Simulation summary

Q: What does MACE-MPA-0 (machine-learned potential) give for ZrHf₃O₈ (C222) (remark: without LO-TO splitting)?
A: The highest Γ-point phonon frequency is 702 1/cm.

Q: What does DFT (PBE) give for IrCoCuAl (F-43m)?
A: The formation energy from the elements is -0.24 eV/atom.

Q: What does r2SCAN meta-GGA give for CoAl (Cm) (remark: doubtful: it includes the strain energy of another functional's geometry)?
A: The formation energy from the elements is -0.31 eV/atom.
When CoAl (Pm-3m) is measured, the formation enthalpy is -108 kJ/mol.

Q: What does DFT-LDA give for Cu₂Nb₃S₆Te (Amm2)?
A: The volume is 17.8 Å3/atom.

Task: estimate the DFT-LDA result for defect chalcopyrite CdGa2Se4 (I-4) (+1.5% biaxial strain in the (001) plane).
Answer: volume 24.9 Å3/atom
In experiments on unstrained CdGa2Se4 (I-4), the volume is 25.28 Å³/atom (diffraction).

Task: estimate the MS2 result for InGa₄AlN₆ (P3m1) (-3% uniaxial strain along [0001], other dimensions held).
Answer: CBM effective mass 0.18 m_e

Q: What does DFT-LDA give for CuPt-ordered InAlP2 (R3m)?
A: The volume is 22.3 Å3/atom.

Q: What does DFT-LDA give for YSc₃InN₅ (Cm)?
A: The formation energy from the elements is -1.77 eV/atom.

Task: estimate the SCAN result for In₂GaP₂Sb (I4mm).
Answer: density of states within about 0.2 eV of the Fermi energy 0.512 states/eV per atom

Task: estimate the AM05 result for LiNiVO₄ (Cmcm).
Answer: magnetic moment per atom 0.29 Bohr magnetons per atom

Q: What does DFT (PBE) give for Lu₂GaAlO₆ (Cm) (remark: doubtful)?
A: The hole eff. mass (directional harmonic avg.) is 1.397 m_e.

Q: What does PET-OMAD-S (machine-learned potential) give for CaPt₅ (P6/mmm)?
A: The volume is 17.8 Å3/atom.

Q: What does MACE-MPA-0 (machine-learned potential) give for SrAg₂ZrSn₂ (R3m)?
A: The formation energy from the elements is -0.29 eV/atom.

Q: What does r2SCAN+D4 give for Cs₂Tl₂Br₃Cl₃ (Fmm2) (+1.6% uniaxial strain along [010]) (remark: doubtful)?
A: The hole eff. mass (directional harmonic avg.) is 0.566 m_e.

Task: estimate the GW (G0W0 from PBE) result for Ga₂AlP₂As (P3m1).
Answer: calculated band gap 1.71 eV

Q: What does PET-OMat-S (machine-learned potential) give for TaTi₃Ge₄Si₄ (C2)?
A: The lowest optical-branch frequency at the BZ center (negative for an imaginary mode) is 89.71 1/cm.